Simulation summary

Crystal; Symmetry; System; observed; Method; Calculated E_gap [eV]
CaSrPbBaTe4; No. 10; -; -; HSE06 hybrid DFT; 2.5
Co5InAl4; P4/mmm; (110) surface, 4.0 Å film; -; HSE06 hybrid DFT; 0.0
PtLa2Ba; No. 166; -; -; HISS; 0.0
CdBeSe2; No. 122; (110) surface, 8.0 Å thick film; -; DFT-LDA; 2.1
molybdenum tetrachloride; No. 12; -; -; PBEsol+DMFT; 0.0
TiZnGa; P-6m2; (11-20) surface, 12.5 Å film; -; r2SCAN meta-GGA; 0.0
Ti2Ga2O7; No. 14; -; -; GAM; 3.4
AgNa4I5; No. 166; (11-20) surface, 8.9 Å thick film; -; HSE12; 4.1
Zn8Ir; No. 139; (100) surface, 8.1 Å thick film; -; HSE06 hybrid DFT; 0.0
Ge4S6TeSe; -; two-dimensional crystal; -; r2SCAN meta-GGA; 0.0
GaCuPd; No. 107; (100) surface, 7.7 Å thick film; -; r2SCAN meta-GGA; 0.0
YScO4; Cm; -; -; HISS; 6.3
Sc3Ga; Pm-3m; (111) surface, 10.0 Å film; -; HSE06 hybrid DFT; 0.0
Zr4Ta2C5; C2/m; (110) surface, 9.3 Å film; -; BLYP; 0.0
Zn5SeTe4; I-4; -; -; DFT (PBEsol); 1.2
In2NbHf5; No. 139; -; -; HSE06 hybrid DFT; 0.0
Pb4Sb2O; I4mm; -; -; HSE06 hybrid DFT; 0.0
IrScY; No. 62; -; -; vdW-DF3-opt2; 0.0
NiCo2Mo; No. 69; -; -; r2SCAN+rVV10; 0.0
tantalum diselenide; No. 166; two-dimensional crystal, thickness of 3 layers; bulk TaSe2 (phase not stated): band gap 0 eV (a metal, no gap); vdW-DF2; 0.0
platinum ditelluride; No. 186; two-dimensional crystal, thickness of 3 layers; PtTe2 (1T monolayer, P-3m1): band gap 0.51 eV (monolayer, film, scanning tunneling spectroscopy); HISS+SOC; 0.0
AlCo3Hf2; No. 194; -; -; HSE06 hybrid DFT; 0.0
NiPd2Te2; No. 72; -; -; HISS; 0.0
ZnCo2Si; -; thin film exposing the (110) face, thickness: approx. 11 Å, indexing: ordered cell; -; r2SCAN-L; 0.0